DFT results

## CCrNTi (Pmmm)
DFT (PBE) results
formation energy from the elements: -0.73 eV atom⁻¹

## NiSe (R3m)
r2SCAN meta-GGA results
remark: doubtful: it includes the strain energy of another functional's geometry
formation energy from the elements: -0.34 eV atom⁻¹
experiment: NiSe (phase not stated): formation enthalpy = -74.9 kJ/mol, or -0.388 eV/atom (298 K)

## L12 MgAg3 (Pm-3m)
SCAN results
formation energy from the elements: -0.16 eV atom⁻¹

## As2Ga2In2PSb (C2)
DFT (PBE) results
formation energy from the elements: -0.24 eV atom⁻¹

## Hf3Nb2 (P3m1)
r2SCAN meta-GGA results
remark: doubtful: it includes the strain energy of another functional's geometry
formation energy from the elements: 0.21 eV atom⁻¹

## AuAlAsCl (R3m)
PBEsol+D3(BJ) results
formation energy from the elements: -0.26 eV atom⁻¹

## CaHfO6PbSn (F-43m)
rSCAN results
remark: doubtful: it includes the strain energy of another functional's geometry
formation energy from the elements: -2.65 eV atom⁻¹

## TiTa2C3 (Cmcm)
DFT (PBE) results
remark: doubtful: it includes the strain energy of another functional's geometry
formation energy from the elements: -0.81 eV atom⁻¹

## AlC2Ta (P3m1)
DFT (PBEsol) results
formation energy from the elements: 0.05 eV atom⁻¹

## PbSSeZn (R3m)
DFT (PBEsol) results
formation energy from the elements: -0.46 eV atom⁻¹

## Mg6P3As (R-3m)
PET-OMAD-S (machine-learned potential) results
formation energy from the elements: -0.46 eV atom⁻¹

## CGeTlV (R3m)
LAK results
remark: doubtful: it includes the strain energy of another functional's geometry
formation energy from the elements: 0.97 eV atom⁻¹

## GaIn3Se4 (Pm)
SCAN results
remark: doubtful: it includes the strain energy of another functional's geometry
formation energy from the elements: -0.62 eV atom⁻¹

## PtSi (Fm-3m)
SevenNet-l3i5 (machine-learned potential) results
formation energy from the elements: -0.40 eV atom⁻¹
experiment: PtSi (Pnma): formation enthalpy = -120 kJ/mol (298.15 K)

## cubic perovskite BaO3Ti, Pmmm prior to relaxation
DFT (PBE) results
formation energy from the elements: -3.06 eV atom⁻¹
experiment: BaO3Ti (P4mm): formation enthalpy = -397.6 kcal/mol (298 K)

## Ag2NaSbTe4 (I-42m)
DFT (PBEsol) results
formation energy from the elements: -0.12 eV atom⁻¹

## Mg2S6TiZr (R3)
optB86b-vdW results
remark: doubtful: it includes the strain energy of another functional's geometry
formation energy from the elements: -1.56 eV atom⁻¹

## BiGaMg10 (C2)
SevenNet-0 (machine-learned potential) results
formation energy from the elements: -0.04 eV atom⁻¹

## Ir4PdSi (P-6m2)
PET-OMat-S (machine-learned potential) results
formation energy from the elements: 0.08 eV atom⁻¹

## Cu9Eu2Mn3P7 (Pm)
PBE+U results
formation energy from the elements: -0.40 eV atom⁻¹

## wurtzite MgSe
DFT (PBEsol) results
formation energy from the elements: -1.22 eV atom⁻¹
experiment: MgSe (phase not stated): formation enthalpy = -65.2 kcal/mol (298 K)

## 6H-Ba3FeIr2O9
PBE+U results
formation energy from the elements: -2.17 eV atom⁻¹

## MoO9Te2 (P4/mmm)
RPBE results
remark: doubtful: it includes the strain energy of another functional's geometry
formation energy from the elements: -0.89 eV atom⁻¹

## Ag3Cu3Sn2 (Pm)
DFT (PBE) results
formation energy from the elements: 0.07 eV atom⁻¹

## Mn2AlP2 (Cmmm)
r2SCAN meta-GGA results
remark: doubtful: it includes the strain energy of another functional's geometry
formation energy from the elements: 0.03 eV atom⁻¹

## iridarsenite (As2Ir)
revTPSS results
remark: doubtful: it includes the strain energy of another functional's geometry
formation energy from the elements: -0.45 eV atom⁻¹

## CaI3Na (Pnma)
PET-OMAD-S (machine-learned potential) results
formation energy from the elements: -1.58 eV atom⁻¹

## B2 AlRh (Pm-3m)
PET-OMat-S (machine-learned potential) results
formation energy from the elements: -1.09 eV atom⁻¹
experiment: formation enthalpy = -212.7 kJ/mol, or -1.102 eV/atom (powder, direct synthesis calorimetry)

## CuNi2Sb (Fm-3m)
DFT (PBE) results
formation energy from the elements: -0.08 eV atom⁻¹

## As4In5Sb (Cm)
PBE+D3 results
remark: doubtful: it includes the strain energy of another functional's geometry
formation energy from the elements: -0.22 eV atom⁻¹

## Cu4Ga4V5 (I4/m)
DFT (PBE) results
formation energy from the elements: -0.04 eV atom⁻¹

## CrSe2Ti (P-3m1)
DFT (PBE) results
formation energy from the elements: -0.73 eV atom⁻¹